Calculated properties

potassium magnesium fluoride fluoroperovskite, -1% biaxial strain in the (110) plane / RPBE / cell volume per atom 13.9 Å^3/atom [expt.: unstrained KMgF3 (Pm-3m): volume = 12.70 Å³/atom (diffraction)]
Pb3Si3N8 in Pm / GGA-PBE / cell volume per atom 14.3 Å^3/atom